- Li8Fe4O11 (P1): PBE0 ρ 3.59 g cm⁻³, energy relative to the most stable decomposition products 30 meV per atom
- orthorhombic titanium germanide (Ti6Ge5) (Ibam, no. 72): DFT-LDA cell volume per atom 15.1 Å³/atom [experiment: volume = 16.00 Å³/atom (diffraction)]
- PbZrO4 (P2/c), (010) surface: r2SCAN meta-GGA specific surface energy 1.00 J/m^2
- triclinic KC3O5N4H (P-1, no. 2): r2SCAN meta-GGA net spin moment 0.00 μB per atom